When Ga3AsBi2 (No. 156) is calculated with DFT (PBEsol) (remark: doubtful; metallic, and in good metals electrons carry most of the heat; the lattice part leaves out scattering by electrons, so may be too high), the lattice contribution to the c-axis thermal conductivity at 300 K is 6.102 W m-1 K-1.
We ran DD-PBE0 on ordered Sr0.5Ca0.5Te (No. 123) and found that its theoretical lowest direct bandgap is 2.532 eV.
When Ca2TeH2 (No. 139) is calculated with HSE06 hybrid DFT (remark: doubtful: it includes the strain energy of another functional's geometry), the formation energy per atom is -1.09 eV/atom.
We ran DFT-LDA on ordered In1.5Al0.5Te3 (No. 146) and found that its formation energy per atom is -0.26 eV/atom.
We ran HSE03 on Al3BN2As2 (No. 8) and found that its theoretical lowest direct bandgap is 0.471 eV.
We ran PET-OMAD-S (machine-learned potential) on In2Ga2PAs3 (R3m) and found that its average volume per atom is 24.8 Å3/atom.
We ran DFT (PBEsol) on ScNi2In (No. 225) and found that its average volume per atom is 14.8 Å3/atom.
When BaLaNi2Bi2 (No. 164) is calculated with DFT (PBEsol) (remark: without LO-TO splitting), the top zone-centre optical mode is 189 cm-1.
We ran PET-OMat-S (machine-learned potential) on ScTaN2O (No. 26) (remark: without LO-TO splitting) and found that its top zone-centre optical mode is 924 cm-1.
We ran BLYP on Ge2N2O (Cmc21) (remark: doubtful: it includes the strain energy of another functional's geometry) and found that its formation energy per atom is -0.36 eV/atom.
When Ba4SbBr5 (No. 71) is calculated with PET-OMat-S+D3(BJ) (machine-learned potential), the Hill shear modulus is 10.72 GPa, the Hill Young's modulus EH is 27.71 GPa, the frequency of the highest optical mode at Γ in the computed cell is 129.3 cm-1, the Poisson's ratio (Hill) is 0.293, the vL (polycrystal) is 2.935 km s⁻¹ and the polycrystalline transverse sound velocity is 1.588 km s⁻¹.
When Ag2CdGeS3Se (No. 8) is calculated with PET-OMat-S+D3(BJ) (machine-learned potential), the average volume per atom is 23.4 Å3/atom.
We ran HSE06+D3(BJ) on InSbSe3 (No. 36) (uniaxial strain ε = -1.5% along [100]) and found that its theoretical bandgap is 0.81 eV. In experiments on unstrained InSbSe3 (Pnma), the band gap is 0.92 eV (optical measurement).
We ran r2SCAN meta-GGA on RbPt2Se3 (No. 166) (in the unit cell of CsPt2Se3) and found that its average nearest-neighbor distance ⟨dNN⟩ is 2.650 Å and its mean distance between the rubidium site and the 19 closest atoms is 4.119 Å.
We ran DFT (PBEsol) on ordered Cd0.25Hg0.5Zn0.25S0.75Se0.25 (No. 6) and found that its polycrystalline transverse sound velocity is 1.700 km s⁻¹ and its Debye characteristic temperature from elastic data is 196.8 K.
When Mo3Co2Ni (No. 187) is calculated with DFT (PBEsol), the bulk modulus B is 255 GPa.